r²SCAN gives κ-Hf9Re4B a formation enthalpy of -0.4 eV/atom.

r2SCAN+rVV10 predicts that tetragonal CoTeO4 (No. 109) has a net spin moment of 0.0 Bohr magnetons per atom.

As measured, Li4GeO4 (Cmcm) has a volume of 9.60 Å³/atom (diffraction). r2SCANh gives cubic Li4GeO4 (No. 215) an average volume per atom of 9 A^3/atom.

GGA-PBE predicts that orthorhombic CeCu2Al7 (No. 65) has a site magnetic moment (max.) of 0.35 μ_B, a μ0M of 0.00 T, an absolute DOS spin polarization at EF of 0.0 % and a lowest energy among non-FM spin configurations, referenced to FM of -1 meV per magnetic atom.

r²SCAN predicts that hexagonal RhB (No. 194) has a shear elastic modulus of 114 GPa and a modulus of elasticity of 302 GPa.

r2SCAN+U gives monoclinic Cs2Cr2Cl5F (No. 9) an average volume per atom of 27 A^3/atom.

Measurements on Ba2InSbSe5 (Cmc21) find a volume of 29.56 Å³/atom (153 K, diffraction). r2SCAN+rVV10 gives orthorhombic Ba2InSbSe5 (No. 36) an average volume per atom of 30 A^3/atom.

r2SCAN+D4 predicts that triclinic C3H7O3Br (No. 1) (spin-unpolarized) has a mass density of 1.83 g/cc.